Simulation summary

## MgAl2O4 spinel (space group Fd-3m), +1% uniaxial strain along [110]
HSE06 hybrid DFT results
calculated minimum direct band gap: 7.102 eV

## trigonal AlBN<sub>2</sub> (space group P3m1), at 10 GPa
r2SCAN meta-GGA results
frequency of the lowest Γ-point optical mode (negative values denote imaginary frequencies): 318.1 cm-1
mean phonon thermal conductivity κ<sub>ph</sub> at a temperature of 300 K: 48.24 W m⁻¹ K⁻¹
300 K lattice thermal conductivity (LTC) transverse to the c axis: 42.09 W m⁻¹ K⁻¹
lattice thermal conductivity parallel to c (300 K): 60.53 W m⁻¹ K⁻¹
mean phonon thermal conductivity κ<sub>ph</sub> at 300 K, excluding phonon-isotope scattering: 48.83 W m⁻¹ K⁻¹

## cubic MgNbZn<sub>2</sub> (space group Fm-3m)
DFT (PBEsol) results
mean density of states in a window of roughly ±0.2 eV centred on E<sub>F</sub>: 0.971 states/eV per atom
mean Fermi speed: 2.839 10⁵ m/s
G<sub>Hill</sub>: 26.83 GPa
E<sub>Hill</sub>: 74.26 GPa
c<sub>11</sub>: 113.6 GPa
c<sub>12</sub>: 103.0 GPa

## tetragonal CsRbCaCl<sub>2</sub>Br<sub>2</sub> (space group I4mm)
r2SCAN meta-GGA results
remark: doubtful
orientationally averaged effective hole mass (harmonic average): 2.349 m0

## Pd2InGa (space group P4/mmm)
MACE-MPA-0 (machine-learned potential) results
average volume per atom: 16 Å³ per atom

## BeMg4Se5 (space group I-4)
DFT (PBEsol) results
θ<sub>D</sub> from the mean sound velocity: 272.9 K

## tetragonal LiCd<sub>2</sub>AlSe<sub>4</sub> (space group I-42m)
HSE06 hybrid DFT results
calculated minimum direct band gap: 2.632 eV

## beta-beryllium nitride
TM results
average volume per atom: 7 Å³ per atom
observed: Be3N2 (Ia-3): volume = 6.75 Å³/atom (diffraction)

## CaMgTe2 (space group R-3m), -2.4% biaxial strain in the (0001) plane
HSE06+BSE results
index of refraction n at a wavelength of 589 nm accounting for electron-hole attraction: 3.106

## tetragonal LaSi<sub>2</sub>NbO<sub>8</sub> (space group I-4)
DFT-LDA results
remark: doubtful: it includes the strain energy of another functional's geometry
formation enthalpy: -3.2 eV/atom

## WAs2 (space group C2/m), -1.2% biaxial strain in the (010) plane
HSE06 hybrid DFT results
calculated E<sub>g</sub>: 0.0 eV

## tetragonal TaVWRu (space group P4mm), -3% uniaxial strain along [110]
MS0 results
mean density of states in a window of roughly ±0.2 eV centred on E<sub>F</sub>: 0.396 states/eV per atom
mean Fermi speed: 3.805 10⁵ m/s
E<sub>strained</sub> − E<sub>unstrained</sub>: 13.14 meV atom⁻¹
uniaxial normal stress (compression negative): -9.251 GPa

## Sc2InAlGa2N6 (space group Pm)
DD-RSH-CAM results
calculated E<sub>g</sub>: 2.8 eV

## trigonal TiAs<sub>2</sub>O<sub>6</sub>H<sub>2</sub> (space group P-3), on the lattice of TiAs2O6F2
HSE06+D3(BJ) results
remark: without LO-TO splitting
highest phonon wavenumber at q = 0 (without LO–TO splitting): 2292 cm-1

## trigonal Cd<sub>3</sub>ZnS<sub>3</sub>Te (space group P3m1)
optB88-vdW results
formation enthalpy: -0.7 eV/atom

## triclinic TlTeS (space group P1), +0.75% biaxial strain in the (001) plane
HSE06 hybrid DFT results
calculated minimum direct band gap: 1.664 eV

## tetragonal BaCd<sub>2</sub>Sb (space group P4mm)
PET-OMat-S (machine-learned potential) results
average volume per atom: 34 Å³ per atom

## cubic KBaHgAs (space group F-43m)
DFT (PBEsol) results
average volume per atom: 31 Å³ per atom

## monoclinic BaAu<sub>2</sub>SnS<sub>2</sub>Se<sub>2</sub> (space group C2)
MACE-MPA-0 (machine-learned potential) results
average volume per atom: 30 Å³ per atom

## cubic Hf<sub>2</sub>MoPt (space group Fm-3m)
WC results
formation enthalpy: -0.6 eV/atom

## trigonal IST (space group P-3m1)
r2SCAN meta-GGA results
lattice parameter a: 4.370 Å
c lattice constant: 10.66 Å
mass per unit volume: 6.791 g/cc
mean distance to the closest neighbouring atom: 3.058 Å

## Y2Ru3Cu (space group R-3m)
HSE06 hybrid DFT results
calculated E<sub>g</sub>: 0.0 eV

## tetragonal BaAl (space group I4/mmm)
r2SCAN meta-GGA results
mean density of states in a window of roughly ±0.2 eV centred on E<sub>F</sub>: 0.853 states/eV per atom

## Fe4Ga4SiGe (space group C2/m)
PBEsol+DMFT results
remark: not the ground state; doubtful: the result may owe much to the strain of another method's geometry
largest screened d-shell local moment in the paramagnetic phase: 0.993 μ_B
largest instantaneous d-shell magnetic moment: 1.930 μ_B
quasiparticle mass enhancement: 2.260